Simulation summary

According to HISS+SOC, orthorhombic K2Li4PSb (Pmm2) has a lowest optical phonon at the zone centre (negative if imaginary) of 60.67 cm⁻¹.
According to PET-OMAD-S+D3(BJ) (machine-learned potential), monoclinic ZnN6 (P21/c) (under uniaxial strain of -1.5% in the [010] direction) has a lowest optical phonon at the zone centre (negative if imaginary) of 33.89 cm⁻¹.
According to PET-OMat-S (machine-learned potential), monoclinic V2S5 (C2/c) (at the lattice parameters of Ta2S5) has a lowest optical phonon at the zone centre (negative if imaginary) of 38.54 cm⁻¹.
According to MACE-MPA-0 (machine-learned potential), orthorhombic Si2Ge3C (Imm2) (+1% biaxial (001) strain at constant perpendicular cell length) has a lowest optical phonon at the zone centre (negative if imaginary) of 100.0 cm⁻¹.
At the PET-OMat-S (machine-learned potential) level, Hf4Nb4AlIn (Cmmm) shows a lowest optical phonon at the zone centre (negative if imaginary) of 73.48 cm⁻¹.
According to rigid-ion Morse (force field), orthorhombic perovskite MgTiO3 (Pnma) has a lowest optical phonon at the zone centre (negative if imaginary) of 95.40 cm⁻¹.
At the DFT-PBEsol level, monoclinic CsLiMgO2 (C2/m) shows a lowest optical phonon at the zone centre (negative if imaginary) of 34.66 cm⁻¹.
At the DFT (r2SCAN) level, trigonal Mg2SiO4 (P-3m1) (+3% (0001) biaxial strain) shows a lowest optical phonon at the zone centre (negative if imaginary) of 158.5 cm⁻¹, a mean electronic relative permittivity of 2.692, a long-wavelength refractive index (mean over directions) of 1.641 and a birefringence (extraordinary less ordinary index) of 0.013. In experiments on unstrained Mg2SiO4 (forsterite), the refractive index is 1.67 (at 589 nm, single value for birefringent crystal). In experiments on unstrained Mg2SiO4 (forsterite, Pnma), the size of the birefringence is 0.035 (at 589 nm).
At the DFT (LDA) level, orthorhombic Rb2TlI3 (Immm) (-1.5% (001) biaxial strain) shows a lowest optical phonon at the zone centre (negative if imaginary) of 24.52 cm⁻¹.
According to DFT-PBEsol, tetragonal Ag2AuTlTiO4 (P-42m) has a lowest optical phonon at the zone centre (negative if imaginary) of -102.1 cm⁻¹.
According to HISS+SOC, rhombohedral ordered Si1.5Ge1.5N4 (R-3m) (at the lattice parameters of Zr3Si3N8) has a lowest optical phonon at the zone centre (negative if imaginary) of 173.7 cm⁻¹.
At the DFT (r2SCAN) level, trigonal Be3HgS3Se (P3m1) shows a lowest optical phonon at the zone centre (negative if imaginary) of 39.17 cm⁻¹.
At the DFT-PBEsol level, chalcostibite CuSbS2 (Pnma) shows a lowest optical phonon at the zone centre (negative if imaginary) of 30.76 cm⁻¹, a mean lattice thermal conductivity at 300 K of 3.192 W/(m K) and a mean lattice thermal conductivity at 300 K with a single isotope of each element of 3.204 W/(m K). In the lab, it shows a thermal conductivity of 1.5 W/(m K) (300 K).
According to DFT (r2SCAN), trigonal Cs2ZrCl6 (P-3m1) (under uniaxial strain of +1% in the [1-100] direction) has a lowest optical phonon at the zone centre (negative if imaginary) of 43.16 cm⁻¹.
According to DFT (r2SCAN), cubic TiMnRhGe (F-43m) (at the lattice parameters of TiMnRhSn) (remark: doubtful) has a lowest optical phonon at the zone centre (negative if imaginary) of 128.6 cm⁻¹.
At the hybrid DFT (HSE06) level, chalcopyrite AgGaS2 (under uniaxial strain of -1.5% in the [001] direction) shows a lowest optical phonon at the zone centre (negative if imaginary) of 39.66 cm⁻¹.
At the DFT-PBEsol level, tetragonal NaAlI4 (I-4) shows a lowest optical phonon at the zone centre (negative if imaginary) of 18.43 cm⁻¹.
At the PET-OMat-S (machine-learned potential) level, tetragonal BaRhAl4Si2 (P4/mmm) shows a lowest optical phonon at the zone centre (negative if imaginary) of 70.63 cm⁻¹.
At the DFT-PBEsol level, tetragonal BaCa2LaCu (P4/mmm) shows a lowest optical phonon at the zone centre (negative if imaginary) of 27.62 cm⁻¹.
According to HSEsol, tetragonal CoNi2Ga (P4/mmm) (under uniaxial strain of -3% in the [001] direction) has a lowest optical phonon at the zone centre (negative if imaginary) of 171.4 cm⁻¹.
At the PET-OMAD-S (machine-learned potential) level, trigonal In2NP (P3m1) (at p = 0.5 GPa) shows a lowest optical phonon at the zone centre (negative if imaginary) of 29.75 cm⁻¹.
According to GFN1-xTB (tight binding), orthorhombic B5N3PAs (Imm2) has a lowest optical phonon at the zone centre (negative if imaginary) of 169.1 cm⁻¹.
According to DFT (r2SCAN), orthorhombic La2PtCu (Amm2) (-1.2% (100) biaxial strain) has a lowest optical phonon at the zone centre (negative if imaginary) of 71.49 cm⁻¹.
At the hybrid DFT (HSE06) level, monoclinic AgSn (P21/m) shows a lowest optical phonon at the zone centre (negative if imaginary) of 31.60 cm⁻¹.
At the DFT (r2SCAN) level, monoclinic BAl3N2As2 (Cm) shows a lowest optical phonon at the zone centre (negative if imaginary) of 105.9 cm⁻¹.
At the SevenNet-l3i5 (machine-learned potential) level, orthorhombic Ca2CdO3 (Immm) shows a lowest optical phonon at the zone centre (negative if imaginary) of -156.6 cm⁻¹.
According to PET-OMat-S (machine-learned potential), orthorhombic BiInO3 (Pna21) (+1% (010) biaxial strain) has a lowest optical phonon at the zone centre (negative if imaginary) of 60.32 cm⁻¹.
According to rev-vdW-DF2, Ca2PdIn (P4/mmm) has a lowest optical phonon at the zone centre (negative if imaginary) of 68.93 cm⁻¹.
At the DFT-PBEsol level, tetragonal ordered Mg0.5Zn0.5Pt (P4/mmm) shows a lowest optical phonon at the zone centre (negative if imaginary) of 113.7 cm⁻¹, a resistivity from phonons at 300 K (in the basal plane) of 4.704 μΩ cm, a resistivity from phonons at 300 K (along c) of 2.959 μΩ cm, an electron-phonon coupling constant λ of 0.146 and an electrons' mean free path at 300 K of 32.91 nm.
According to DFT (r2SCAN), monoclinic Be2ZnCdS4 (Pc) (at the lattice parameters of Be2ZnCdSe4) has a lowest optical phonon at the zone centre (negative if imaginary) of 68.46 cm⁻¹.
At the DFT-PBEsol level, rhombohedral Pb2Cd2S3Se (R-3m) shows a lowest optical phonon at the zone centre (negative if imaginary) of 47.48 cm⁻¹.
At the HISS level, orthorhombic Al2In2N2PAs (Pmm2) (+2% (100) biaxial strain) shows a lowest optical phonon at the zone centre (negative if imaginary) of 91.84 cm⁻¹.